Computed values

crystal & symmetry & system & theory & remark & result & lab value \\
\hline
orthorhombic KV2O4(IO3)3 & Ima2, no. 46 & r2SCAN-optimized structure & DFT-HSE06 & - & calculated band gap 2.80 eV & - \\
monoclinic thorium dicarbide & - & - & rev-vdW-DF2 & - & lattice constant a 6.709 Å; lattice constant b 4.243 Å; lattice constant c 6.694 Å; cell angle β 103.87 degrees & a = 6.691, b = 4.231, c = 6.744 Å (monoclinic C2/c, powder, on the paper's own axes) \\
NaAlGe & P4/nmm & - & DFT (LDA) & - & energy of formation -0.22 eV/atom & - \\
tetragonal thallium monosulfide & I4/mcm, no. 140 & - & BLYP & - & volume 31.1 Å³/atom & volume = 25.76 Å³/atom (diffraction) \\
Ba3Sr2Ti5O15 & C2/m & on the r2SCAN structure & HSE06 with spin-orbit coupling & - & calculated least direct gap 3.38 eV & Ba0.6Sr0.4TiO3 (alloy, Pm-3m): smallest direct gap = 3.55 eV (film, optical transmission) \\
hexagonal titanium diboride & - & - & DFT-HSE06 & - & volume 8.4 Å³/atom & volume = 8.55 Å³/atom (diffraction) \\
NdPO4 & P21/c & - & BLYP & - & electronic permittivity 3.41 & - \\
orthorhombic perovskite terbium orthoferrite & - & - & DFT-PBE & in its own antiferromagnetic order; 4f moments left out & net moment 0.00 μB/atom & - \\
Ag8SnSe6 & Pmn21 & - & HSEsol & it relaxed far from the starting structure & calculated band gap 0.72 eV & band gap = 0.82 eV \\
β-gallia & - & - & RPBE & - & volume 11.3 Å³/atom & volume = 10.44 Å³/atom (273 K, diffraction) \\
chiolite Na5Al3F14 & - & - & DFT (LDA) & - & lattice constant a 6.841 Å; lattice constant c 10.176 Å & a = 7.019, c = 10.41 Å (chiolite) \\
aluminium & - & - & vdW-DF3-opt2 & - & volume 16.4 Å³/atom & volume = 16.60 Å³/atom (diffraction) \\
andradite (Ca3Fe2Si3O12) & - & - & r2SCAN+D4 & - & lattice constant a 12.035 Å & a = 12.048 Å (garnet, 298 K, X-ray diffraction) \\
filled skutterudite LaRu4Sb12 & - & - & PBE+D3 & - & volume 23.5 Å³/atom & - \\
monoclinic magnesium wolframate & - & - & r2SCAN0 & - & elastic constant C33 318 GPa; elastic constant C44 82.7 GPa; elastic constant C66 47.0 GPa & - \\
hexagonal iron monogermanide & P6/mmm, no. 191 & - & PBE0 & - & volume 15.6 Å³/atom & FeGe (P213): volume = 12.89 Å³/atom (diffraction) \\
orthorhombic molybdenum boron carbide & Cmcm, no. 63 & - & MS2 & - & longitudinal speed of sound 8.29 km/s; transverse speed of sound 4.73 km/s; Debye temperature 718 K & Debye temperature = 529 K (orthorhombic, polycrystal, calorimetric, computed per mole of Mo atoms, not per all atoms) \\
PdSe & P42/mbc & - & vdW-DF3-opt2 & - & energy of formation -0.31 eV/atom & - \\
spinel CdCr2Se4 & Fd-3m & - & optB86b-vdW & - & energy of formation -0.53 eV/atom & - \\
Pb3O4 & P42/mbc & - & r2SCAN+rVV10 & - & energy of formation -1.20 eV/atom & formation enthalpy = -718.4 kJ/mol (298.15 K) \\
cubic ytterbium monoarsenide & Fm-3m, no. 225 & - & AM05 & - & net moment 0.00 μB/atom & - \\
orthorhombic BiMn2O5 & Pbam, no. 55 & - & r2SCAN+D3 & - & bulk modulus 154 GPa & bulk modulus = 138 GPa (synchrotron powder XRD in diamond anvil cell) \\
TiAl3-type VPt3 & - & - & DFT (LDA) & - & lattice constant a 3.818 Å; lattice constant c 7.743 Å & a = 3.839 Å (X-ray powder diffraction) \\
cubic metallic lithium & Im-3m, no. 229 & - & PET-OMat, Reuss's bound at 300 K, on a structure that the potential relaxed and DFT didn't & - & bulk modulus 12 GPa & bulk modulus = 12.1 GPa \\
alpha-tristrontium phosphate & - & - & optB86b-vdW & - & bulk modulus 95 GPa & bulk modulus = 89.5 GPa (powder, room-temperature synchrotron XRD in multianvil press to 20 GPa) \\
BeAl2O4 & Pnma & - & DFT-PBE & - & calculated least direct gap 6.12 eV & band gap = 9.0 eV (approximate value) \\
cubic ZrIr & Pm-3m, no. 221 & - & optB88-vdW & - & net moment 0.00 μB/atom & - \\
triclinic BaPd(IO3)4 & P1, no. 1 & - & DFT-r2SCAN & - & lattice constant a 5.835 Å; lattice constant b 7.374 Å; lattice constant c 8.109 Å; cell angle α 105.35 degrees; cell angle β 94.36 degrees; cell angle γ 112.66 degrees & - \\
orthorhombic Pb4V2O4(Se2O5)(SeO3)4 & Fdd2, no. 43 & - & HSEsol & - & volume 14.9 Å³/atom & volume = 15.07 Å³/atom (296 K, diffraction) \\
double perovskite lanthanum magnesium titanate & - & r2SCAN-optimized structure & HISS & - & calculated band gap 5.73 eV & - \\
orthorhombic Tl2Cu2SnS4 & Ibam, no. 72 & - & vdW-DF2 & it relaxed far from the starting structure & volume 27.2 Å³/atom & volume = 22.58 Å³/atom (175 K, diffraction) \\
orthorhombic copper(I) tetrathiophosphate & Pmn2_1, no. 31 & - & DFT-PBE & - & energy of formation -0.28 eV/atom & - \\